Simulation summary

We ran HSE06 on CaTeSe2 in P4mm (on the lattice of BaTeSe2) (remark: doubtful: the k-mesh, or the interpolation on it, may be too coarse) and found that its density of states within about 0.2 eV of the Fermi energy is 0.077 states/eV per atom.
We ran PBEsol on Al3Ga2N3P2 in R3m and found that its density of states within about 0.2 eV of the Fermi energy is 0.115 states/eV per atom.
When Rh4MoTi5 in P4/mmm is calculated with SCAN, the density of states within about 0.2 eV of the Fermi energy is 0.815 states/eV per atom.
We ran LDA on fluorite-type lead dioxide and found that its density of states within about 0.2 eV of the Fermi energy is 0.236 states/eV per atom and its mean Fermi velocity ⟨vF⟩ is 2.245 10⁵ m/s.
Experiment gives UAsTe (I4/mmm) an ordered moment of 1.59 μB (for U, 4.2 K, neutron powder diffraction). We ran PBEsol on UAsTe in P4/nmm and found that its density of states within about 0.2 eV of the Fermi energy is 2.562 states/eV per atom, its spin polarisation in the vicinity of the Fermi level is 87.07 % and its highest spin magnetic moment among all atomic sites is 2.044 μ_B.
We ran r²SCAN on Cu3AuPd in C2/c (+3% shear strain between [010] and [100]) and found that its density of states within about 0.2 eV of the Fermi energy is 0.290 states/eV per atom, its strain energy is 2.553 meV/atom and its shear stress τ is 2.033 GPa.
We ran HISS+SOC on Y4PdAu2Zn in R-3m (on the lattice of Y4PdCu2Zn) and found that its density of states within about 0.2 eV of the Fermi energy is 0.408 states/eV per atom.
We ran MS-PBEl on NiCo2TiSi5 in P3m1 and found that its density of states within about 0.2 eV of the Fermi energy is 0.393 states/eV per atom.
When PdMnFe2 in Fm-3m (at 20 GPa) is calculated with HSE06, the density of states within about 0.2 eV of the Fermi energy is 0.410 states/eV per atom, the spin polarisation in the vicinity of the Fermi level is -52.99 % and the highest spin magnetic moment among all atomic sites is 3.413 μ_B.
We ran LDA on oxygen (O) in I4/mmm (at 4 GPa, started as I4/mmm) and found that its density of states within about 0.2 eV of the Fermi energy is 0.363 states/eV per atom and its mean Fermi velocity ⟨vF⟩ is 5.890 10⁵ m/s.
We ran AM05 on Al2Pt2LaLi in P-3m1 and found that its density of states within about 0.2 eV of the Fermi energy is 0.640 states/eV per atom.
When ScGe2 in Cmcm (-1.6% biaxial strain in the (001) plane) is calculated with HSE06, the density of states within about 0.2 eV of the Fermi energy is 0.294 states/eV per atom, the strain energy is 5.159 meV/atom and the average in-plane normal stress (+ tensile, − compressive) is -3.040 GPa.